PBE0 run on Mg3Nb2O8 (P2/c) (remark: without LO-TO splitting) finished: highest-frequency Γ mode without LO–TO splitting = 811 cm-1
r2SCAN run on ordered Hf0.5Ti0.5O2 (C2/c) (remark: without LO-TO splitting) finished: highest-frequency Γ mode without LO–TO splitting = 802 cm-1
r²SCAN+rVV10 run on BaSb2F12 (P-1) (remark: without LO-TO splitting) finished: highest-frequency Γ mode without LO–TO splitting = 710 cm-1
r2SCAN run on MgGa6Al5Nb3O24 (Cm) (remark: without LO-TO splitting) finished: highest-frequency Γ mode without LO–TO splitting = 862 cm-1
r2SCAN run on LiLuF4 (lutetium lithium fluoride) (P21/c) (remark: without LO-TO splitting) finished: highest-frequency Γ mode without LO–TO splitting = 578 cm-1
PBE0 run on SrAcGaTiO6 (P4/nmm) (remark: without LO-TO splitting) finished: highest-frequency Γ mode without LO–TO splitting = 814 cm-1
r2SCAN run on LiTaWO6 (R3) (remark: without LO-TO splitting) finished: highest-frequency Γ mode without LO–TO splitting = 989 cm-1
B3LYP run on Ti9Sn4O26 (C2/m) (remark: without LO-TO splitting) finished: highest-frequency Γ mode without LO–TO splitting = 780 cm-1
PBE0 run on Mg2Ti3O8 (P-1) (remark: without LO-TO splitting) finished: highest-frequency Γ mode without LO–TO splitting = 815 cm-1
r2SCAN run on LiHoMgWN4 (P21/c) (remark: without LO-TO splitting) finished: highest-frequency Γ mode without LO–TO splitting = 894 cm-1
HSEsol run on MoO3 (molybdic anhydride) (P63) (remark: without LO-TO splitting) finished: highest-frequency Γ mode without LO–TO splitting = 1039 cm-1; vs measured: MoO3 (Pnma): highest zone-centre phonon 996 cm⁻¹ (298 K, b_u Mo-O stretch, infrared)
r²SCAN0 run on Ca2Zr3O8 (C2/m) (remark: without LO-TO splitting) finished: highest-frequency Γ mode without LO–TO splitting = 668 cm-1
r²SCAN+U run on monoclinic WO3 (P21/c) (remark: without LO-TO splitting) finished: highest-frequency Γ mode without LO–TO splitting = 1075 cm-1
r²SCAN+U run on NiNb2O6 (nickel(II) niobate) (Pbcn) (remark: without LO-TO splitting) finished: highest-frequency Γ mode without LO–TO splitting = 878 cm-1; vs measured: highest zone-centre phonon 882 cm⁻¹ (columbite, orthorhombic, powder, 300 K, micro-Raman)
HSE06 run on HfTi2O6 (Pbcn) (remark: without LO-TO splitting) finished: highest-frequency Γ mode without LO–TO splitting = 837 cm-1
r²SCANh run on KNbO2F2 (Pbcm) (remark: without LO-TO splitting) finished: highest-frequency Γ mode without LO–TO splitting = 883 cm-1